At the GGA-PBEsol level, the Sb_Si defect in lanthanum ruthenium silicide LaRuSi (No. 129) (1-in-8 replacement) shows a density of states within about 0.4 eV of the Fermi level of 0.671 states/eV per atom. At the GGA-PBE level, the (10-10) face of cobalt selenide CoSe (No. 194) (slab thickness = 12.3 Å) shows a density of states within about 0.2 eV of the Fermi level of 0.888 states/eV per atom. At the GGA-PBEsol level, the neutral V_Pb defect in a sheet of tin lead oxide Sn3PbO4 (32-site supercell) (remark: doubtful) shows an ionization energy of 5.2 eV. According to PET-OMat-S (machine-learned potential), Fe substituting for Ni (site 1 of 2) in CoNi3Si8 (Pmmm) (1 in 6) has a substitution energy of -0.1 eV. According to LDA, the (101) face of thallium selenide TlSe (No. 140) (slab thickness = 10.3 Å) has a surface energy of 0.4 J/m2. At the HSE06@PBE level, chalcopyrite AgGaS2 (No. 122) shows a theoretical band gap of 2.2 eV. As measured, AgGaS2 (I-42d) has a band gap of 2.56 eV. According to GGA-PBEsol, In4GaP5 (Imm2) (remark: doubtful) has a mean electronic relative permittivity of 11.64 and a long-wavelength refractive index (mean over directions) of 3.412. At the rev-vdW-DF2 level, the neutral V_Si defect (site 3 of 3) in SnSiGe2 (No. 1) (24-site supercell) shows a theoretical gap between filled and empty levels of 0.000 eV. At the LDA level, the neutral V_Ta defect in intermetallic TiTaAl4 (No. 38) (36-site supercell) shows a density of states within about 0.4 eV of the Fermi level of 0.422 states/eV per atom. According to PBE+D2, the indium telluride InTe (No. 194) has a theoretical smallest direct gap of 0.289 eV. Experiment gives InTe (P63/mmc) a band gap of 1.8 eV (film, 2 layers, scanning tunnelling spectroscopy). According to rev-vdW-DF2, a freestanding sheet of CdPSe3 (No. 148) (2-layer slab) has a mean distance to the nearest neighbour of 2.340 Å, a height between the outermost atoms of 10.29 Å and a mean spacing of the layers of 6.712 Å. At the PET-MAD-S 1.6+D3(BJ) (machine-learned potential) level, the aluminum gallium nitride Al3GaN4 (No. 186) shows an energy of mixing from GaN and AlN in the P63mc structure of -0.241 meV/atom.